At the B3LYP level, alpha-TiAu shows a length of lattice vector a of 3.334 angstrom and a cell parameter along the c axis of 6.279 angstrom. Measurements on it find a = 3.33 Å (TiCu type (B11), room-temperature phase).

According to HSE06+D3, chalcopyrite CdSnP2 (I-42d) (remark: of the electrons alone, at long wavelengths) has an index of refraction (n) of 3.08 and a birefringence of 0.0281. In the lab, it shows a refractive index of 3.1 (chalcopyrite, at 1600 nm).

According to evGW0, ZnTe (at the r2SCAN+rVV10 geometry) has a calculated electronic band gap of 2.78 eV. As measured, ZnTe (F-43m) has a band gap of 2.26 eV (bulk).

According to DFT-r2SCAN, SnGeS3 (P21/c) has a length of lattice vector a of 7.561 angstrom, a lattice parameter b of 10.712 angstrom, a cell parameter along the c axis of 6.862 angstrom and a lattice angle β of 105.96 degrees. Experiment gives it b = 10.22, c = 6.873 Å (on the paper's own axes).